Compound & Symmetry & Case & Theory & Remark & Result & measured \\
\hline
GaAlPSb & Pmm2 & under biaxial strain of +2% in the (010) plane & r²SCAN & - & strain-induced change in total energy 8.623 meV/atom; average in-plane stress (tensile positive) 2.782 GPa & - \\
Ti$_3$W$_3$Au$_2$ & R32 & - & PBEsol & - & density of states within about 0.2 eV of the Fermi energy 0.979 states/eV per atom; Hill shear modulus 89.35 GPa; aggregate Young's modulus Y (VRH) 235.2 GPa; elastic stiffness constant C$_{11}$ 350.2 GPa; elastic stiffness constant C$_{12}$ 158.7 GPa; elastic stiffness constant C$_{13}$ 154.2 GPa & - \\
V$_2$Ga & I4/mmm & - & PET-OMAD-S (machine-learned potential) & without LO-TO splitting & highest Γ-point phonon frequency 265 cm^-1 & - \\
LaPdAgGa$_2$ & I$\bar{4}$m2 & - & HSE06 & doubtful: it relaxed to a cell whose proportions differ from the given one's by over 8% & calculated electronic band gap 0.00 eV & - \\
HgCd$_2$SSe$_2$ & Cm & - & PET-OMat-S (machine-learned potential) & - & volume 28.9 Å³ per atom & - \\
TiPdS$_2$ & R$\bar{3}$m & - & SOGGA & - & density of states within about 0.2 eV of the Fermi energy 0.628 states/eV per atom; average electron speed at the Fermi level 3.590 10⁵ m/s & - \\
2H-SiC & P63mc & - & r²SCAN & without LO-TO splitting & highest Γ-point phonon frequency 848 cm^-1 & SiC (3C (zinc blende), F-43m): highest zone-centre phonon = 797.5 cm⁻¹ (292 K, FTIR reflectance) \\
In$_4$AlP$_5$ & I$\bar{4}$m2 & - & PET-OMat-S (machine-learned potential) & - & Hill shear modulus 33.99 GPa; aggregate Young's modulus Y (VRH) 86.33 GPa; elastic stiffness constant C$_{11}$ 114.6 GPa; elastic stiffness constant C$_{12}$ 25.59 GPa; elastic stiffness constant C$_{13}$ 47.68 GPa; elastic stiffness constant C$_{33}$ 91.97 GPa & - \\
W8Hg & I4/mmm & on the lattice of Ta8Hg & r²SCAN & - & nearest-neighbor distance averaged over all atoms 2.782 Å; W-site bond length averaged over the 14 nearest neighbours 3.057 Å & - \\
KBaSeCl & P4/mmm & - & HSE06 & - & calculated minimum direct band gap 3.254 eV & - \\
Cs$_3$Au$_2$Cl$_2$Br$_3$ & I4/mmm & - & MACE-MPA-0 (machine-learned potential) & - & volume 39.6 Å³ per atom & - \\
beta-Cu$_2$HgI$_4$ & - & +3% uniaxial deformation along [001] & PBEsol & without LO-TO splitting & highest Γ-point phonon frequency 152 cm^-1 & - \\
Ge$_2$Nb$_2$O$_7$ & C2/m & - & r²SCAN & - & volume 12.7 Å³ per atom & - \\
RbKZn$_2$Sb$_2$ & P$\bar{3}$m1 & - & PET-OMAD-S (machine-learned potential) & without LO-TO splitting & highest Γ-point phonon frequency 204 cm^-1 & - \\
L12 Ni$_3$Pd & - & - & HSE06 & - & minimum optical phonon frequency ω$_{min}$ at the Γ point (imaginary modes negative) 152.7 cm^-1 & - \\
LaPtIn$_3$ & I4mm & (001) in-plane biaxial strain of +2%, no out-of-plane cell relaxation & r²SCAN & - & minimum optical phonon frequency ω$_{min}$ at the Γ point (imaginary modes negative) 23.16 cm^-1 & - \\